First-principles data

EAM (force field) gives L12 Zr3Al a volume per atom of 22.4 Å³ per atom. In the lab, it shows a volume of 21.18 Å³/atom (diffraction).